Simulation summary

## Nb2BiNaO6 (P4mm)
MACE-MPA-0 (machine-learned potential) results
cell volume per atom: 13.5 A^3/atom

## MnPbCl6 (Pmma)
rVV10 results
cell volume per atom: 26.7 A^3/atom

## IrNbS4, sheet, on the lattice of TaNbS4
DFT-PBE results
IP: 4.91 eV

## Al2Ga3N2As3 (R3m)
MACE-MPA-0 (machine-learned potential) results
elastic modulus C44: 32.89 GPa
ν_VRH: 0.335
empirically estimated Vickers hardness: 4.709 GPa
polycrystalline P-wave velocity: 5.112 km/s
isotropic aggregate V_S: 2.546 km/s
elastic Debye temperature θ_D: 325.7 K

## ilmenite-type MnGeO3 (R-3)
PBE+U results
maximum spin magnetic moment on a single atom: 4.562 μB
experiment: ordered moment = 4.6 μB (for Mn, 4.2 K, time-of-flight neutron powder diffraction)

## NiPtPdRu (Pmmm), keeping the RuCoPtNi lattice
DFT-PBEsol results
average nearest-neighbor distance ⟨d_NN⟩: 2.559 Å
average distance from the Pd site to its 12 nearest neighbors: 2.599 Å

## HfTi3O8 (P-4m2)
DFT-PBE results
calculated lowest direct bandgap: 2.278 eV

## Zn2Mg3O5 (C2/m), (001) plane strained biaxially by +1.6%, remaining dimensions unchanged
PBE+D4 results
strain energy E_s: 5.630 meV/atom
average in-plane stress (tensile positive): 5.340 GPa

## Ni3Ag2CuSn2 (Pm)
MACE-MPA-0 (machine-learned potential) results
cell volume per atom: 15.2 A^3/atom

## anhydrite (CaSO4)
DFT-r2SCAN results
E_form: -2.44 eV per atom
experiment: formation enthalpy = -1434 kJ/mol, or -2.477 eV/atom (high-temperature oxide melt solution calorimetry)

## BiVO4 (Cmmm)
PET-MAD-S 1.6 (machine-learned potential) results
compression modulus: 156 GPa
experiment: BiVO4 (C2/c): bulk modulus = 150 GPa

## 3C-SiC
PBE0@PBE results
calculated band gap E_g: 2.89 eV
experiment: band gap = 2.3 eV

## Cu2NF (P-4m2), -1.5% biaxial strain in the (001) plane
PET-OMat-S (machine-learned potential) results
cell volume per atom: 11.7 A^3/atom

## ZnMgTe2 (P3m1), (0001) plane strained biaxially by +2%, remaining dimensions unchanged
DFT-HSE06 results
calculated lowest direct bandgap: 1.936 eV

## graphite (C) (P6_3/mmc), (0001) plane strained biaxially by +3%, remaining dimensions unchanged
r2SCAN+rVV10 results
remark: doubtful
min. optical phonon freq. at Γ (imag. as negative): 40.22 cm^-1

## In2B3P5 (Imm2)
DFT-r2SCAN results
cell volume per atom: 16.3 A^3/atom

## Al3As2Sb (P2/m)
r2SCAN+D3(BJ) results
remark: doubtful: it includes the strain energy of another functional's geometry
E_form: -0.12 eV per atom

## NbTiPb2O6 (P4/mmm), pressurized to 2.5 GPa
rev-vdW-DF2 results
DOS near E_F (about ±0.2 eV): 0.236 states/eV per atom

## hexagonal NiMnGe, -2% biaxial strain parallel to (0001)
DFT-PBE results
cell volume per atom: 12.3 A^3/atom

## lacunar spinel GaV4Se8 (F-43m)
DFT-r2SCAN results
magnetization M: 0.39 Bohr magnetons per atom
experiment: GaV4Se8 (rhombohedral lacunar spinel, R3m): saturation moment per atom = 0.06462 μB (single crystal, in a saturating field, SQUID magnetometry)

## In4GaAlAs5P (Cm)
DFT-PBE results
remark: doubtful: the gap is so narrow that the bands may be crossed or inverted
calculated lowest direct bandgap: 0.052 eV

## Ga4PAs3 (Pm), pressurized to 1.5 GPa
HSE06@PBE results
calculated band gap E_g: 1.57 eV
experiment: Ga4PAs3 (alloy, F-43m): band gap = 1.72 eV (film, photoluminescence)

## Cs3Bi (Fm-3m), at 2 GPa
PBE+D3(BJ) results
shear modulus (VRH average): 7.29 GPa
VRH Young's modulus: 19.36 GPa
elastic modulus C11: 21.21 GPa
elastic modulus C12: 17.42 GPa
elastic modulus C44: 16.33 GPa

## NbW3CN3 (Cm)
MACE-MPA-0 (machine-learned potential) results
cell volume per atom: 10.2 A^3/atom